* cubic Cs2GeI6 (Fm-3m): DFT (PBEsol) mean atomic volume 40.4 Å³/atom
* orthorhombic Al3P2As (Imm2): DFT (PBEsol) frequency of the lowest Γ-point optical mode (negative values denote imaginary frequencies) 105.9 cm⁻¹, average electronic part of the relative permittivity 8.721, static refractive index n(0) averaged over directions 2.953
* orthorhombic HfWTi2O8 (Pmm2), (001) biaxial strain, ε∥ = +1.5%, ε⊥ = 0: DFT (PBEsol) calculated energy gap 0.00 eV
* trigonal NbSTe (P3m1), P3m1 configuration, 20% heteroatomic pairs: PBE+D3(BJ) enthalpy of formation -0.79 eV per atom
* cubic Li3Zn (Fm-3m): revPBE+D3(BJ) (remark: without LO-TO splitting) highest phonon wavenumber at q = 0 (without LO–TO splitting) 427 cm⁻¹
* anti-CdCl2-type cesium oxide, under 6 GPa: r2SCAN meta-GGA mean atomic volume 27.0 Å³/atom; vs measured: Cs2O (R-3m) at ambient pressure: volume = 33.10 Å³/atom (diffraction)
* BaCaNI (Pmm2): DFT (PBE) mean atomic volume 34.5 Å³/atom
* Sb2O3 (Fdd2), on the lattice of Au2O3: r2SCAN meta-GGA electron band mass 0.29 m_e